## Cs4I2O9 (P63/mmc)
DFT-r2SCAN results
calculated smallest same-k valence-to-conduction gap with SOC: 2.99 eV

## Cs2MgSn (Cmcm)
DFT-r2SCAN results
calculated smallest same-k valence-to-conduction gap with SOC: 0.55 eV

## ordered Sr0.5Ca1.5Sn (Pmc2_1)
DFT-r2SCAN results
calculated smallest same-k valence-to-conduction gap with SOC: 0.48 eV

## MgZrRuSn (F-43m)
DFT-r2SCAN results
calculated smallest same-k valence-to-conduction gap with SOC: 1.05 eV

## Sn3O4 (Pbam)
DFT-r2SCAN results
calculated smallest same-k valence-to-conduction gap with SOC: 1.42 eV

## TlH2I3 (C2/c)
r2SCAN+rVV10 results
calculated smallest same-k valence-to-conduction gap with SOC: 2.96 eV

## YScPd2Bi2 (Pm)
DFT-r2SCAN results
calculated smallest same-k valence-to-conduction gap with SOC: 0.14 eV

## BiInO3 (Pcca)
DFT-r2SCAN results
calculated smallest same-k valence-to-conduction gap with SOC: 1.74 eV

## K2H4TeO6 (C2/c)
r2SCAN+rVV10 results
calculated smallest same-k valence-to-conduction gap with SOC: 3.64 eV

## RhSbF6 (Fm-3m)
DFT-r2SCAN results
calculated smallest same-k valence-to-conduction gap with SOC: 1.89 eV

## TlCdPS4 (P2_1/m)
r2SCAN+rVV10 results
calculated smallest same-k valence-to-conduction gap with SOC: 1.67 eV

## Rb5AuI4 (I4/mmm)
r2SCAN+rVV10 results
calculated smallest same-k valence-to-conduction gap with SOC: 3.19 eV

## S2O6I2F2 (P212121)
r2SCAN+rVV10 results
calculated smallest same-k valence-to-conduction gap with SOC: 2.21 eV

## strontium pyrotantalate (Fd-3m)
DFT-r2SCAN results
calculated smallest same-k valence-to-conduction gap with SOC: 2.01 eV
experiment: Sr2Ta2O7 (Cmcm): band gap = 4.6 eV

## Ra2MoO3F4 (Cc)
DFT-r2SCAN results
calculated smallest same-k valence-to-conduction gap with SOC: 3.66 eV

## antimony(V) oxide (C2/c)
DFT-r2SCAN results
calculated smallest same-k valence-to-conduction gap with SOC: 1.41 eV

## LaI4 (P-1)
r2SCAN+rVV10 results
calculated smallest same-k valence-to-conduction gap with SOC: 1.77 eV

## Sr2Ag2TeSeF2 (P4mm)
DFT-r2SCAN results
calculated smallest same-k valence-to-conduction gap with SOC: 1.35 eV

## Cs3YBi2 (Ibam)
r2SCAN+rVV10 results
calculated smallest same-k valence-to-conduction gap with SOC: 0.56 eV

## C8H20AgBiI5N (P-1)
r2SCAN+rVV10 results
calculated smallest same-k valence-to-conduction gap with SOC: 2.02 eV

## CsPbAsBr6 (P312)
r2SCAN+rVV10 results
calculated smallest same-k valence-to-conduction gap with SOC: 2.92 eV

## PtH2Br4 (P-1)
r2SCAN+rVV10 results
calculated smallest same-k valence-to-conduction gap with SOC: 1.72 eV

## Ca5Sb2As2 (Cmce)
r2SCAN+rVV10 results
calculated smallest same-k valence-to-conduction gap with SOC: 0.76 eV

## Cs5AuO2(CO3) (Pmm2)
r2SCAN+rVV10 results
calculated smallest same-k valence-to-conduction gap with SOC: 1.20 eV